First-principles data

| formula | symmetry | case | method | remark | result | expt. |
|---|---|---|---|---|---|---|
| WSeS | - | sheet, +0.75% uniaxial strain along a shortest lattice vector | GFN1-xTB (tight binding) | - | electron effective mass 0.42 m_e | - |
| MoZrS₄ | P2/m | - | rev-vdW-DF2 | - | E_f -1.15 eV/atom | - |
| GaAl₃O₆ | R3 | - | DFT-PBE | - | calculated band gap Eg 4.83 eV | GaAl3O6 (alloy, R-3c): band gap = 7.88 eV (film, XPS energy-loss onset) |
| ZnCo | P6/mmm | non-spin-polarized | DFT-PBEsol | doubtful | DOS within ~0.4 eV of EF 1.441 states/eV per atom | - |